First-principles data

We ran PBEsol on TiSiO4 in Cmmm and found that its heat of formation is -2.92 eV per atom.
When Ba2Zr2Se3Te3 in Amm2 is calculated with r²SCAN (remark: doubtful: it includes the strain energy of another functional's geometry), the heat of formation is -1.60 eV per atom.
When cubic perovskite PbSnO3 in Pm-3m is calculated with r²SCAN (remark: doubtful: it includes the strain energy of another functional's geometry), the heat of formation is -1.58 eV per atom.
We ran PBEsol on NiAgIn in P63/mmc (remark: doubtful: it includes the strain energy of another functional's geometry) and found that its heat of formation is 0.19 eV per atom.
When Ga2CO in R3m is calculated with PBE, the heat of formation is -0.45 eV per atom.
Experiment gives GaSe (P-6m2) a formation enthalpy of -159 kJ/mol (298 K). We ran LDA on the gallium selenide GaSe in P-6m2 (remark: doubtful: it includes the strain energy of another functional's geometry) and found that its heat of formation is -0.55 eV per atom.
When the palladium iridium platinum germanide Pd2IrPtGe4 in Pm is calculated with optB88-vdW, the heat of formation is -0.41 eV per atom.
When the hafnium zirconium tin oxide HfZrSnO6 in P3m1 is calculated with PBE, the heat of formation is -2.75 eV per atom.
When ZrSi2-type HfSi2 is calculated with PET-MAD-S 1.6 (machine-learned potential), the heat of formation is -0.56 eV per atom.
We ran PET-OMat-S (machine-learned potential) on Nb3Co3Ge2Si in P-62m and found that its heat of formation is -0.47 eV per atom.
We ran r²SCAN on Y4As2O3 in P-6m2 and found that its heat of formation is -2.64 eV per atom.
We ran PBE on GeBiSbS4 in I-4m2 (remark: doubtful: it includes the strain energy of another functional's geometry) and found that its heat of formation is -0.18 eV per atom.
When the titanium tungsten nitride TiWN2 in P4/mmm is calculated with PBE, the heat of formation is -0.78 eV per atom.
We ran LDA on the Ag-Cu-Al compound Ag3Cu3Al2 in Pm and found that its heat of formation is -0.10 eV per atom.
When the lead zirconium titanium oxide Pb2ZrTiO6 in R3m is calculated with SCAN (remark: doubtful: it includes the strain energy of another functional's geometry), the heat of formation is -2.69 eV per atom.
We ran PBE on Dy2Ni2Si in Fdd2 and found that its heat of formation is -0.65 eV per atom.
We ran MACE-MPA-0 (machine-learned potential) on the copper cadmium oxide CuCd5O6 in P31m and found that its heat of formation is -1.01 eV per atom.
We ran LDA on Mo4S4Se3Te in P3m1 (remark: doubtful: it includes the strain energy of another functional's geometry) and found that its heat of formation is -0.84 eV per atom.
When the Nb-Ni compound NbNi4 in I4/m is calculated with SevenNet-0 (machine-learned potential), the heat of formation is -0.26 eV per atom.
When the magnesium zinc oxide MgZnO2 in Cm is calculated with SevenNet-0 (machine-learned potential), the heat of formation is -2.07 eV per atom.
When ScGa2BP4 in Pm is calculated with PBE, the heat of formation is -0.30 eV per atom.
When Pb2BrI3 in P3m1 is calculated with BLYP+D3, the heat of formation is -1.20 eV per atom.
When the calcium platinum oxide CaPtO3 in Cmcm is calculated with LDA, the heat of formation is -2.09 eV per atom.
We ran PBE on Ga2Al3Sb2As3 in Cm and found that its heat of formation is -0.30 eV per atom.
When HfSiC2 in R3m is calculated with PBEsol, the heat of formation is -0.03 eV per atom.
When AlBAs2 in P-6m2 is calculated with LDA, the heat of formation is 0.24 eV per atom.
When In5P2As3 in C2 is calculated with LDA, the heat of formation is -0.21 eV per atom.
When CsInSeTe in Fmmm is calculated with PET-OMAD-S (machine-learned potential), the heat of formation is -0.80 eV per atom.
We ran LDA on the lithium silver indium telluride LiAgIn2Te4 in I-4 and found that its heat of formation is -0.40 eV per atom.
Measurements on AgZn (β-brass (B2), Pm-3m) find a formation enthalpy of -6.27 kJ/mol, or -0.0325 eV/atom (298 K). When the Ag-Zn compound AgZn in R-3m is calculated with PBEsol, the heat of formation is -0.04 eV per atom.
When CoAgInSb in Pmn21 is calculated with MACE-MPA-0 (machine-learned potential), the heat of formation is 0.09 eV per atom.
We ran vdW-DF2 on WTaS2Se2 in P3m1 (remark: doubtful: it includes the strain energy of another functional's geometry) and found that its heat of formation is -0.69 eV per atom.